## monoclinic cadmium pyrovanadate (Cd₂V₂O₇) [C2/m], (110) surface, 5.4 Å slab
rSCAN results
calculated min. direct gap: 3.002 eV

## monoclinic Li₂H₂SeO₅ [P2₁]
SCAN results
calculated largest eigenvalue gap in the neighborhood of the Fermi level: 4.664 eV
calculated ε(lowest unoccupied) − ε(highest occupied): 4.664 eV

## tetragonal intermetallic CaMn₂Pb₂ [I4/mmm]
DFT-PBE results
remark: not the ground state
atomic volume: 25.5 Å³ per atom

## orthorhombic intermetallic MnCoAlIn [Imma]
DFT (LDA) results
density of electronic states g(E) within roughly 0.4 eV on either side of the Fermi level: 0.896 states/eV per atom
spin polarization near the Fermi level: -30.79 %
maximum local spin moment: 2.946 μB

## monoclinic hafnium silicate (HfSiO₄) [P2₁], B at the Si position (site 1 of 2), 1-in-4 replacement
DFT-PBE results
total magnetization of the cell: 1 μB
maximum local spin moment: 0.445 μB

## BAlP2 [P3m1], Zn substituting for Al, 1 in 9
MACE-MPA-0+D3(BJ) (machine-learned potential) results
substitutional energy: 0.70 eV

## trigonal Zr₂HfCN₂ [P3m1], S at the N position (next to 3 Hf and 3 Zr), with 25% sulfur
DFT (r2SCAN) results
density of electronic states g(E) within roughly 0.4 eV on either side of the Fermi level: 0.331 states/eV per atom

## rhombohedral indium gallium oxide (InGaO₃) [R3c], Al at the Ga position, 1-in-8 replacement
HSE06@PBE results
calculated largest eigenvalue gap in the neighborhood of the Fermi level: 3.411 eV
calculated ε(lowest unoccupied) − ε(highest occupied): 3.411 eV
experimental value: undoped InGaO3 (β-Ga2O3 type, C2/m): band gap 3.3 eV (approximate)

## vaesite (nickel disulfide)
PET-OMat-S (machine-learned potential) results
atomic volume: 14.8 Å³ per atom
experimental value: volume 15.24 Å³/atom (135 K, diffraction)

## rhombohedral ordered CsCl₀.₅Br₀.₅ [R3̄m], (101̄0) surface, 5.9 Å slab
DFT-PBE results
VBM depth below vacuum: 5.36 eV

## monoclinic ordered Zn₀.₇₅Cd₀.₂₅Te₀.₂₅Se₀.₅S₀.₂₅ [Cm]
DFT-PBEsol results
CBM effective mass: 0.09 mₑ

## wurtzite AlN [P63mc], Ge substituting for Al, 1 in 18
PET-OMat-S (machine-learned potential) results
substitutional energy: 3.16 eV

## orthorhombic intermetallic TiW [Cmmm]
DFT-PBEsol results
atomic volume: 15.6 Å³ per atom

## rhombohedral ordered LiTa₀.₅Nb₀.₅O₃ [R3], neutral Nb on the Ta site, 40 atoms per supercell, pure elements as reference
DFT-PBEsol results
E_form: 0.62 eV

## orthorhombic intermetallic RuIr [Pmmn], (001) surface, 4.7 Å slab
rev-vdW-DF2 results
work function φ: 5.16 eV

## intermetallic MgAg₂, slab cut parallel to the (001) plane, approximately 10 Å in thickness, {0001}-oriented in the parent hexagonal frame, tin in place of the outermost silver
DFT-PBEsol results
density of electronic states g(E) within roughly 0.2 eV on either side of the Fermi level: 0.343 states/eV per atom

## cubic intermetallic NbCo₂ [Fd3̄m]
DFT-PBEsol results
cell parameter a: 6.638 Å
experimental value: a = 6.784 Å (X-ray powder diffraction)

## Y2TaNbO8 [C2], neutral Nb-on-Y antisite (site 2 of 2), 24-atom cell
DFT (r2SCAN) results
mean outward relaxation of the nearest neighbours around the defect: -0.055 Å
greatest distance moved by any host atom: 0.072 Å

## Ge [Ia-3]
DFT-PBEsol results
density of electronic states g(E) within roughly 0.2 eV on either side of the Fermi level: 0.193 states/eV per atom

## trigonal magnesium zinc oxide (MgZn₂O₃) [P3m1], (112̄0) surface, 4.8 Å slab
rigid-ion Morse (force field) results
specific surface energy: 1.29 J/m²

## gallium telluride (GaTe), freestanding sheet
DFT-PBEsol results
VBM depth below vacuum: 5.34 eV

## LuAuSn [F-43m], (110) surface, 7.1 Å film
DFT (r2SCAN) results
remark: doubtful: it includes the strain energy of another functional's geometry
specific surface energy: 1.38 J/m²

## CsAlO2 [Fd-3m], Zn substituting for Al, 1 in 8
DFT-PBEsol results
calculated largest eigenvalue gap in the neighborhood of the Fermi level: 4.076 eV
calculated ε(lowest unoccupied) − ε(highest occupied): 0.000 eV

## ZrPtSn [F-43m]
DFT (r2SCAN) results
calculated band-gap energy: 1.12 eV